Task: estimate the revPBE result for the (010) surface of Sn3Ge3SeS2Te3 (Cm) (6.2 Å film).
Answer: electron affinity 3.7 eV

Q: What does GGA-PBEsol give for a 2D slab of molybdenum tungsten selenide Mo3WSe8?
A: The ionization potential is 5.3 eV.

Task: estimate the SCAN result for Al substituting for Ge in a sheet of GeTiO3 (1 in 6) (remark: doubtful).
Answer: work function 4.5 eV

Task: estimate the GGA-PBEsol result for the (10-10) surface of ThRhAl (P-62m) (12.3 Å film).
Answer: surface energy 1.7 J/m2

Task: estimate the GGA-PBE result for a (001) slab of magnesium zinc oxide Mg2ZnO3 (No. 71) (thickness t = 9.1 Å).
Answer: ionization potential 4.4 eV

Task: estimate the PBE+D3(BJ) result for As substituting for S (next to 3 V) in MoVS4 (P-6m2) (25% As).
Answer: density of states within about 0.4 eV of the Fermi level 0.415 states/eV per atom, spin polarisation near the Fermi level 18.31 %, net spin moment of the cell 0.448 μB and largest spin moment on one atom 0.429 μB

Task: estimate the PET-OMat-S (machine-learned potential) result for a (10-10) slab of chromium molybdenum nitride CrMoN2 (No. 194) (thickness t = 9.6 Å).
Answer: surface energy 1.8 J/m2

Q: What does GGA-PBEsol give for CdHgS2 (Cm)?
A: The volume is 25 Å³/atom.

Task: estimate the r2SCAN meta-GGA result for a (100) slab of hafnium zirconium nitride Hf5ZrN6 (No. 12) (thickness t = 20.3 Å).
Answer: density of states within about 0.2 eV of the Fermi level 0.302 states/eV per atom

Q: What does GGA-PBE give for MgIn2N2 (R-3m)?
A: The lattice constant a is 3.336 Å, the lattice constant c is 23.29 Å, the density is 6.257 g/cm³, the mean distance to the nearest neighbour is 2.263 Å and the shortest distance between two atoms is 2.247 Å.

Q: What does MACE-MPA-0 (machine-learned potential) give for a (110) slab of Ag-Co-Al compound AgCoAl (No. 107) (thickness t = 6.1 Å)?
A: The surface energy is 1.4 J/m2.

Task: estimate the r2SCAN meta-GGA result for α-PbO2-type SnO2 (Pbcn).
Answer: lattice constant a 4.732 Å, lattice constant b 5.744 Å, lattice constant c 5.238 Å, density 7.031 g/cm³, mean distance to the nearest neighbour 2.035 Å and shortest distance between two atoms 2.035 Å
When it is measured, a = 4.714, b = 5.727, c = 5.214 Å (powder, X-ray diffraction, on the paper's own axes). When SnO2 (tetragonal, hexagonal or orthorhombic) is measured, the density is 6.95 g/cm³.

Task: estimate the HSE06+D3(BJ) result for selenium-site antimony (next to 1 Cd and 3 Zn) in CdZnSSe (No. 156) (1/8 substitution).
Answer: calculated widest gap near the Fermi level 1.418 eV and calculated gap between filled and empty levels 0.000 eV
Experiment gives Cd0.5Zn0.5S0.5Se0.5 (wurtzite, P63mc) a band gap of 2.45 eV (film, 300 K, optical transmission).

Task: estimate the GGA-PBEsol result for a (11-20) slab of Ru-Mo compound RuMo (No. 166) (thickness t = 6.9 Å).
Answer: density of states within about 0.2 eV of the Fermi level 1.181 states/eV per atom

Q: What does GGA-PBEsol give for the (010) surface of Fe3CoPdNi (Cm) (5.4 Å film)?
A: The mean distance to the nearest neighbour is 2.406 Å, the distance between the film's outermost nuclei is 3.889 Å and the shortest distance between two atoms is 2.360 Å.

Task: estimate the r2SCAN+rVV10 result for a neutral Cl vacancy (1-fold site) in HfCl4 (P-1) (30-atom cell, Cl-rich) (remark: doubtful: it includes the strain energy of another functional's geometry).
Answer: formation energy 4.0 eV